Calculated properties

Q: What does PET-MAD-S 1.6+D3(BJ) (machine-learned potential) give for cubic CaO3Ti?
A: The GH is 116.4 GPa, the E_VRH is 290.7 GPa, the C11 is 373.8 GPa, the C12 is 102.0 GPa and the C44 is 105.0 GPa.
Experiment gives CaO3Ti (Pnma) a shear modulus of 105.5 GPa (polycrystal, pulse-echo ultrasonics).

Q: What does LDA give for GePSbZn2 (P4mm)?
A: The atomic volume is 20.8 Å3/atom.

Task: estimate the SevenNet-l3i5 (machine-learned potential) result for Pb2HfTiO6 (Amm2).
Answer: atomic volume 13.9 Å3/atom

Q: What does GGA-PBE give for ordered Ga0.5Al0.5N (P3m1) ((0001) plane strained biaxially by -2%) (remark: without LO-TO splitting)?
A: The highest optical phonon frequency at Γ is 772 1/cm.

Q: What does GGA-PBE give for Co3Ge2Hf3Si (P-6)?
A: The DOS within ~0.2 eV of EF is 0.624 states/eV per atom, the electron spin polarization in an energy window around EF is 4.37 % and the largest atomic spin magnetic moment is 0.226 μ_B.

Q: What does PET-OMat-S (machine-learned potential) give for L12 AgCu3 (Pm-3m) ((001) plane strained biaxially by -2%)?
A: The lowest optical phonon frequency at Γ (imaginary shown as negative) is 112.3 1/cm.

Q: What does LDA give for VTiGe2 (Amm2) (on the lattice of HfTiGe2)?
A: The computed E_gap is 0.00 eV.

Task: estimate the GGA-PBE result for Au3NaS2 (Fd-3m).
Answer: directionally averaged hole effective mass (harmonic mean) 0.586 m_0

Q: What does GGA-PBEsol give for Al6BaHfNi4 (P6/mmm) (-3% uniaxial deformation along [1-100])?
A: The DOS within ~0.4 eV of EF is 0.557 states/eV per atom, the strain energy is 5.277 meV per atom and the tension-positive uniaxial stress is -4.066 GPa.

Q: What does GGA-PBEsol give for ordered Al2BiAs0.5Sb0.5 (P-42m)?
A: The C13 is 38.84 GPa, the C33 is 77.12 GPa, the C44 is 34.75 GPa, the Poisson's ratio νH in the Hill approximation is 0.275, the longitudinal sound velocity vl (polycrystalline) is 4.114 km/s and the polycrystalline transverse sound velocity is 2.293 km/s.

Q: What does HSE give for ordered Hf0.5Zr0.5NF (P-4m2)?
A: The computed min. direct gap is 5.133 eV.

Task: estimate the PBE+D3 result for CGePb2 (R3m).
Answer: ΔEf 0.43 eV atom⁻¹

Task: estimate the GGA-PBE result for AuBi2Ni (P-3m1).
Answer: atomic volume 23.1 Å3/atom

Q: What does MACE-MPA-0 (machine-learned potential) give for NbO6Pb2Sn (P4/mmm)?
A: The lowest optical phonon frequency at Γ (imaginary shown as negative) is -83.11 1/cm.

Q: What does rSCAN give for NbN (Fm-3m)?
A: The DOS within ~0.2 eV of EF is 0.444 states/eV per atom and the mean Fermi velocity ⟨vF⟩ is 8.782 10⁵ m/s.

Q: What does LDA give for Se6TaTe2W3 (Pmm2) (remark: doubtful: it includes the strain energy of another functional's geometry)?
A: The ΔEf is -0.51 eV atom⁻¹.